## trigonal Ni3S4 (P-3m1, No. 164)
PBE results
cell volume per atom: 18 Å^3/atom
expt.: Ni3S4 (Fd-3m): volume = 16.05 Å³/atom (diffraction)

## hexagonal Ba3PN (P63/mmc, No. 194), (10-11) slab
r2SCAN+rVV10 results
remark: perhaps lowered by a distortion
surface formation energy: 0.6 J m⁻²